Computed values

formula; space group; method; ε(0); measured
PdK6Te2; Immm; r2SCAN+rVV10; 6.5; -
TiZnHo2O6; Pmc2_1; r2SCAN; 15.7; -
NbO2F; Cc; r2SCAN+rVV10; 66.0; NbO2F (alloy, Pm-3m): static permittivity = 80 (film, impedance analyser)
TlGaTe2; I4/mcm; r2SCAN+rVV10; 31.5; -
Sc2C3N6; R-3c; r2SCAN; 11.2; -
PbTlF3; R3c; HSE06; 20.8; -
Y2O3; R-3c; r2SCAN; 15.0; Y2O3 (Ia-3): static permittivity = 15 (approximate value)
Pd2CaI6; C2/m; r2SCAN+rVV10; 9.3; -